Formula & Symmetry & Case & expt. & Method & Remark & Result \\
\hline
3C-carborundum & - & - & highest zone-centre phonon 797.5 cm⁻¹ (3C (zinc blende), 292 K, FTIR reflectance) & PBEsol & without LO-TO splitting & top zone-centre optical mode 786 cm^-1 \\
PdRuV$_6$ & Pm-3, #200 & - & - & BEEF-vdW & - & volume 13.8 A^3/atom \\
InGa4SbP4 & Cm & - & - & PET-MAD-S 1.6+D3(BJ) (machine-learned potential) & - & G$_{VRH}$ 41.37 GPa; Young's modulus (Voigt–Reuss–Hill average) 103.9 GPa; ω$_{max}$(Γ) of the simulation cell 378.5 cm^-1; ΔE$_{mix}$ vs. Imm2 InGa$_4$Sb$_5$ and Imm2 InGa$_4$P$_5$ 30.65 meV atom⁻¹; ν (Hill average) 0.256; empirically estimated Vickers hardness 6.246 GPa \\
BaSeSO$_6$ & R3, #146 & (0001) plane strained biaxially by +1.6% & - & HSE12s & - & calculated E$_g$^dir 5.821 eV \\
Ba4N2HBr & R-3m & -1.5% biaxial strain in the (0001) plane & - & vdW-DF3-opt2 & - & calculated band gap E$_g$ 1.06 eV \\
TiMoCN & R3m, #160 & P = 7.5 GPa & - & HSE06 & - & calculated band gap E$_g$ 0.00 eV \\
NiSnGe & F-43m & - & - & LDA & doubtful & density of states N(E) averaged over approximately E$_F$ ± 0.4 eV 0.344 states/eV per atom \\
CdLi$_2$SiSe$_4$ & I-4, #82 & - & - & MS2 & doubtful: it includes the strain energy of another functional's geometry & enthalpy of formation -0.86 eV atom⁻¹ \\
Sr2Ca2Cd2P2BiSb & Cm & on the lattice of Sr2Ca2Mg2P2BiSb & - & optB88-vdW & - & calculated band gap E$_g$ 0.26 eV \\
PdNi2Zn & P4/mmm & - & - & MACE-MPA-0 (machine-learned potential) & without LO-TO splitting & top zone-centre optical mode 228 cm^-1 \\
MnSr$_2$I$_6$ & P-31m, #162 & - & - & rVV10 & doubtful & harmonic mean of the directional hole effective masses 1.102 m0 \\
cesium hexafluoroiodate(V) & R-3, #148 & (10-10) plane strained biaxially by +1% & - & GW (G0W0@HSE06) & - & calculated E$_g$^dir 7.432 eV \\
ZnNi$_2$Sb & Fm-3m, #225 & - & - & BEEF-vdW & - & bulk modulus K 120 GPa \\
Al$_7$Lu$_2$Mg & P-4m2, #115 & - & - & PBEsol & without LO-TO splitting & top zone-centre optical mode 434 cm^-1 \\
GaSrH$_5$ & F-43m, #216 & - & - & PBEsol & - & volume 10.2 A^3/atom \\
indium gallium zinc oxide & Imma, #74 & - & - & optB88-vdW+U & - & volume 11.6 A^3/atom \\